{"compound": "CsCl-type NiAl", "system": "+1% [111] uniaxial strain", "method": "PW91", "average DOS within approximately ±0.2 eV of the Fermi level [states/eV per atom]": 0.423, "average Fermi velocity [10⁵ m/s]": 6.968, "E(ε) − E(0) [meV per atom]": 1.024, "tension-positive uniaxial stress [GPa]": 2.687}
{"compound": "Li2PdIn", "space_group": "F-43m", "system": "on the lattice of Li2PdAl", "method": "GGA-PBE", "average DOS within approximately ±0.2 eV of the Fermi level [states/eV per atom]": 0.329, "average Fermi velocity [10⁵ m/s]": 9.678}
{"compound": "CsCl-type RuAl", "system": "using the RuGa cell parameters", "method": "revPBE", "average DOS within approximately ±0.2 eV of the Fermi level [states/eV per atom]": 0.878, "average Fermi velocity [10⁵ m/s]": 5.094, "VRH shear modulus G [GPa]": 89.85, "isotropic Young's modulus in the Voigt–Reuss–Hill (VRH) scheme [GPa]": 226.6, "elastic stiffness c11 [GPa]": 253.5, "elastic stiffness c12 [GPa]": 110.6, "lab value": "unstrained RuAl (Pm-3m): shear modulus = 106 GPa (polycrystal, experimental column of Table 8); unstrained RuAl (B2, Pm-3m): Young's modulus = 267 GPa"}
{"compound": "CoRhAl2", "space_group": "P4/mmm", "method": "GGA-PBE", "average DOS within approximately ±0.2 eV of the Fermi level [states/eV per atom]": 0.332, "average Fermi velocity [10⁵ m/s]": 3.755, "DOS spin polarization near EF [%]": 33.28, "VRH shear modulus G [GPa]": 107.0, "isotropic Young's modulus in the Voigt–Reuss–Hill (VRH) scheme [GPa]": 269.3, "elastic stiffness c11 [GPa]": 295.8}
{"compound": "CsCl-type SiRu", "space_group": "Pm-3m", "system": "using the AlRu cell parameters", "method": "revTPSS", "remark": "doubtful", "average DOS within approximately ±0.2 eV of the Fermi level [states/eV per atom]": 0.126}
{"compound": "B2 PdMg", "method": "MS2", "average DOS within approximately ±0.2 eV of the Fermi level [states/eV per atom]": 0.439, "average Fermi velocity [10⁵ m/s]": 5.937}
{"compound": "ZrVMo2", "space_group": "P2/m", "method": "r²SCAN", "average DOS within approximately ±0.2 eV of the Fermi level [states/eV per atom]": 1.094, "average Fermi velocity [10⁵ m/s]": 4.055, "VRH shear modulus G [GPa]": 47.69, "isotropic Young's modulus in the Voigt–Reuss–Hill (VRH) scheme [GPa]": 131.7, "isotropic Poisson ratio (VRH)": 0.380, "polycrystalline longitudinal elastic wave velocity vl [km s⁻¹]": 5.403}
{"compound": "fluorite-type CoSi2", "system": "+3% [111] uniaxial strain", "method": "GGA-PBE", "average DOS within approximately ±0.2 eV of the Fermi level [states/eV per atom]": 0.364, "average Fermi velocity [10⁵ m/s]": 7.045, "E(ε) − E(0) [meV per atom]": 7.030, "tension-positive uniaxial stress [GPa]": 5.825}
{"compound": "InSe", "space_group": "P63mc", "method": "revTPSS", "average DOS within approximately ±0.2 eV of the Fermi level [states/eV per atom]": 0.394}
{"compound": "hcp Ag", "space_group": "P63/mmc", "method": "LDA", "average DOS within approximately ±0.2 eV of the Fermi level [states/eV per atom]": 0.283, "average Fermi velocity [10⁵ m/s]": 13.04}
{"compound": "TaNbN2", "space_group": "P3m1", "method": "WC", "average DOS within approximately ±0.2 eV of the Fermi level [states/eV per atom]": 0.253, "average Fermi velocity [10⁵ m/s]": 3.256}
{"compound": "PtPd2NiSi4", "space_group": "Pm", "method": "revPBE", "average DOS within approximately ±0.2 eV of the Fermi level [states/eV per atom]": 0.263}